First-principles data

| Compound | Space group | Functional | Result | experiment |
|---|---|---|---|---|
| orthorhombic LiGe2N3 | Cmc2_1 | PBE | enthalpy of formation -0.30 eV per atom | - |
| Ce2MgB6C3 | P6/mmm | r2SCAN | volume per atom 10.9 Å3/atom | - |
| BiCuOTe | P4/nmm | r²SCAN+D4 | total magnetic moment per atom 0.00 μB/atom | - |
| trirutile-type Fe2LiF6 | - | r²SCAN+rVV10 | computed Eg^dir 0.41 eV | - |
| tetragonal Hf3Si2 | P4/mbm | PBE | bulk modulus B 143 GPa | - |
| tetragonal ZnPb2F6 | I4/mmm | HSE06 | computed electronic band gap 5.40 eV | - |
| YNi6B4 | P-6m2 | r2SCAN | total magnetic moment per atom 0.00 μB/atom | - |
| hexagonal PrHBr2 | P6_3/mmc | PBE | ρ 4.39 g/cm³; decomposition energy (negative if stable) -59 meV per atom | - |
| trigonal AlLiCs2F6 | P-3m1 | HSE06 | computed Eg^dir 9.38 eV | - |
| orthorhombic BaSi2 | Pnma | r2SCAN | volume per atom 29.5 Å3/atom | volume 29.03 Å³/atom (diffraction) |
| Ta3ReS6 | P6322 | r2SCAN | total magnetic moment per atom 0.00 μB/atom | - |
| trigonal Bi2Pb2Te5 | P3m1 | r²SCAN+rVV10 | ρ 7.80 g/cm³; energy of cohesion 2.99 eV per atom | Bi2Pb2Te5 (Pb2Bi2Se5 type, P-3m1): density 8.1 g/cm³ (film, from lattice parameters, electron diffraction) |